Calculated properties

orthorhombic ZrMnNi2 (Amm2)
functional: AM05
calculated E_g: 0.00 eV

orthorhombic GeTiO4 (Pmmm), lattice fixed to that of GeSiO4
functional: DFT-PBEsol
calculated E_g: 1.79 eV

ZrTiO4 (Cmmm), -0.5% biaxial strain in the (001) plane
functional: DFT-PBEsol
calculated E_g: 2.16 eV
measured: unstrained ZrTiO4 (alloy, Pbcn): band gap = 3.65 eV (diffuse reflectance at room temperature)

rhombohedral In3Ga2P3As2 (R3m)
functional: r²SCAN+D4
calculated E_g: 0.55 eV

rhombohedral NaLiAs2F12 (R-3m), under 1.5 GPa
functional: HSE06@PBE
calculated E_g: 7.34 eV

trigonal TaSn2S6 (P-3m1), lattice fixed to that of TaSn2Se6
functional: PBE+D3(BJ)
calculated E_g: 0.00 eV

rhombohedral W4Cr (R-3m), (11-20) in-plane biaxial strain of -3%
functional: AM05
calculated E_g: 0.00 eV

Sb2SeTe2, two-dimensional (2D) nanosheet
functional: DFT-PBE
calculated E_g: 0.78 eV

zinc-blende indium monophosphide (F-43m)
functional: HSE06@PBE
calculated E_g: 1.33 eV
measured: band gap = 1.35 eV (cubic (-43m))

monoclinic ordered Ge0.75Si0.25O2 (P2), uniaxially strained by +4.5% along [100]
functional: HSE06@PBE
calculated E_g: 3.67 eV

LaLuAl2O6 (Pmma), Pmma order with 67% unlike pairs
functional: HSE06@PBE
calculated E_g: 6.05 eV

rhombohedral Al4C3 (R-3m)
functional: r²SCANh
calculated E_g: 2.26 eV
measured: band gap = 2.3 eV (single crystal, optical absorption)

monoclinic Mg4SnSiO8 (C2/m)
functional: DFT-PBE
calculated E_g: 2.96 eV

cubic ordered NaBr0.75Cl0.25 (Pm-3m), under 0.5 GPa
functional: GW (G0W0 from PBEsol)
calculated E_g: 6.99 eV

orthorhombic indium monoiodide (Cmcm), uniaxially strained by +1.6% along [010]
functional: DFT (LDA)
calculated E_g: 1.24 eV

hexagonal ordered Ge0.5Si0.5C (P6_3mc)
functional: B3LYP
calculated E_g: 3.89 eV